First-principles data

crystal	symmetry	system	theory	volume [Å³ per atom]	lab value
YNi3Cu2	P6/mmm	(0001)-plane biaxial strain: +1.5%	MACE-MPA-0 (machine-learned potential)	14.5	-
ordered MoGe0.25Sn0.75	P-6m2	-	HISS+SOC	17.8	-
wurtzite gallium(III) nitride	-	(10-10)-plane biaxial strain: -2%	GFN1-xTB (tight binding)	12.6	unstrained GaN (P63mc): volume = 11.52 Å³/atom (diffraction)
BaScAgSe3	Cmcm	-	GAM	27.5	-